Computed values

crystal	symmetry	system	theory	result	measured
Mg$_3$MoN$_4$	Pmn2$_1$	Ga-for-Mg substitution (GaMg) (site 1 of 2), 1 in 12	HSE06	calculated maximum bandgap in the neighbourhood of the Fermi energy 3.504 eV; calculated E$_{gap}$ (HOMO-LUMO) 0.077 eV; net spin magnetisation per cell 1 μ_B; largest on-site spin moment 0.305 μ_B	-
nickel disulfide (NiS$_2$)	-	Pt-for-Ni substitution (PtNi) in a sheet, 1 in 8	GGA-PBEsol	substitutional energy 0.00 eV	-
stishovite (silicon dioxide)	P4$_2$/mnm	-	GGA-PBEsol	volume 7.9 Å^3/atom	volume = 7.77 Å³/atom (300 K, diffraction)
Sr$_5$In$_3$	Fmmm	-	r²SCAN	lattice parameter a 12.44 angstrom; b-axis lattice constant 12.45 angstrom; cell length c 16.43 angstrom	-
La$_2$HfO$_5$	Cmcm	neutral Hf vacancy (VHf), 48-atom cell	r²SCAN	mean radial displacement of the defect's first coordination shell (positive outward) 0.286 angstrom; largest displacement magnitude among host-lattice atoms 0.446 angstrom	-
6R-TaS2	R3m	Bi substituting for S (site 4 of 4), 1 in 16	optB88-vdW	near-Fermi-level density of states (DOS, window half-width ≈ 0.4 eV) 0.517 states/eV per atom	-
ZrTiI$_4$	-	neutral Zr vacancy (VZr) in a sheet, 36-atom cell	r²SCAN	ionisation energy 4.45 eV	-
BaAu$_2$Al$_3$	C2/m	(1 1 0) surface, 4.2 Å film	MS0	near-Fermi-level density of states (DOS, window half-width ≈ 0.2 eV) 0.384 states/eV per atom	-